NH4H2PO2 (Cmme): theory against experiment

Volume: calculated: r2SCAN+D4 8.17 Å³/atom; r2SCAN+rVV10 8.08 Å³/atom; PBE 9.87 Å³/atom | experiment: 8.51 Å³/atom (diffraction); 8.55 Å³/atom (173 K, diffraction)
Density: calculated: PBE 1.4 g/cm³; r2SCAN+D4 1.69 g/cm³; r2SCAN+rVV10 1.71 g/cm³ | experiment: 1.634 g/cm³ (298 K)
Formation energy: calculated: PBE -0.791 eV/atom; r2SCAN+rVV10 -0.863 eV/atom; r2SCAN+D4 -0.856 eV/atom | experiment: -180 kcal/mol, or -0.7806 eV/atom (formation enthalpy, 298 K)